At the r2SCAN+rVV10 level, 1T-PdS$_2$ (remark: without LO-TO splitting) shows a highest zone-center phonon frequency of 328 cm⁻¹. In the lab, PdS2 (Pbca) shows a highest zone-centre phonon of 482 cm⁻¹ (film, 10 nm, polarized Raman). According to PBEsol, CaBa$_4$S$_5$ [R$\bar{3}$m] has a volume of 29.7 Å³ per atom. According to HSE06, MgAuSn [F-43m] (on the lattice of MgCuSn) has a density of states within about 0.2 eV of the Fermi level of 0.273 states/eV per atom and a mean Fermi velocity of 12.36 10⁵ m/s. According to PET-MAD-S 1.6 (machine-learned potential), CuAuF$_6$ [R$\bar{3}$] has an elastic constant C44 of 28.36 GPa, a Poisson's ratio (Hill average) of 0.212, a longitudinal speed of sound in a polycrystal of 2.954 km/s, a transverse speed of sound in a polycrystal of 1.786 km/s and an elastic Debye temperature of 246.7 K. At the HSE06 level, Ga$_3$Hf$_4$Si$_5$ [Cm] shows a volume of 16.8 Å³ per atom. According to PBEsol, AgBaSbSe$_3$ [P2$_1$/m] has a shear modulus (Hill average) of 20.87 GPa, a Young's modulus (Hill average) of 53.27 GPa, a Poisson's ratio (Hill average) of 0.276, a longitudinal speed of sound in a polycrystal of 3.310 km/s and a transverse speed of sound in a polycrystal of 1.841 km/s. At the r2SCAN+D3(BJ) level, HfSSe [P3m1] (under 1 GPa) shows a lowest optical phonon at the zone centre (negative if imaginary) of 21.62 cm⁻¹. According to RPA@r2SCAN, hexagonal Pt$_2$Si has a formation energy of -0.61 eV per atom. In the lab, Pt2Si (I4/mmm) shows a formation enthalpy of -213.4 kJ/mol. According to vdW-DF3-opt1, TlAsSe₂ [R3m, #160] (remark: doubtful: the gap is so narrow that the bands may be inverted) has a mean electron effective mass of 0.11 electron masses. According to r2SCAN+SOC, InZn$_2$Hf$_3$ [P4/mmm] has a formation energy of -0.20 eV per atom. At the PET-MAD-S 1.6 (machine-learned potential) level, Na$_3$Ag$_2$H$_5$ [C2/m] shows a lowest optical phonon at the zone centre (negative if imaginary) of -513.2 cm⁻¹. At the r2SCAN+SOC level, RuNbZrC [P6$_3$mc] shows a density of states within about 0.2 eV of the Fermi level of 0.511 states/eV per atom.